Calculated properties

Rb2CaMgSb2 in #115 by SCAN0 => calculated bandgap 2.65 eV
KBiZr2O6 in #146 by HSE06 => calculated smallest direct gap 4.980 eV, Hill-averaged shear modulus GH 66.12 GPa, polycrystalline Young's modulus (Hill) 159.9 GPa, C11 202.9 GPa, C12 64.40 GPa, C13 36.82 GPa
AgGaSe2O8 in C2/m, +3.6% uniaxial strain along [001] by HSE06+BSE => lowest direct exciton binding energy 0.820 eV, refractive index at 589 nm including excitonic effects 1.832
RbKNaSb in #186 by r2SCAN => optical absorption threshold at 10 per micron 1.912 eV, 589 nm reflectivity 34.29 %, optical constant n at 589 nm 3.438, optical extinction coefficient at a wavelength of 589 nm 1.109, optical constant n at 193 nm 0.828, optical extinction coefficient at a wavelength of 193 nm 0.843
MgAg2MnO4 in #10 by PBEsol => Hill-averaged shear modulus GH 48.99 GPa, polycrystalline Young's modulus (Hill) 132.1 GPa, maximum site-projected spin moment 2.531 μB, polycrystalline Poisson's ratio ν (Hill average) 0.348, longitudinal wave speed cL in a polycrystal 5.735 km s⁻¹, aggregate shear-wave velocity VS 2.766 km s⁻¹
Na2Hg2GeSn in #187 by PBEsol+SOC => volume 22.9 Å^3/atom
C2H5N3O3 in Cc by G0W0+BSE => lowest direct exciton binding energy 2.767 eV, lowest optically allowed excitonic transition energy 4.964 eV, refractive index at 589 nm including excitonic effects 1.655
ZnTi2O4 in #227, -1% biaxial strain in the (111) plane by PBEsol => volume 10.6 Å^3/atom
Sn2N2Se in #194 by BEEF-vdW (remark: without LO-TO splitting) => ω_max(Γ) 516 cm-1
Li3PdGa2Al3 in #189 by PBEsol => Hill-averaged shear modulus GH 37.34 GPa, polycrystalline Young's modulus (Hill) 95.28 GPa, C11 144.9 GPa, C12 39.73 GPa, C13 37.48 GPa, C33 120.3 GPa
AuZn in #11 by PBEsol => volume 15.3 Å^3/atom; vs measured: AuZn (Pm-3m): volume 15.48 Å³/atom (diffraction)
Sr2Y2O5 in #123 by HISS => calculated smallest direct gap 4.692 eV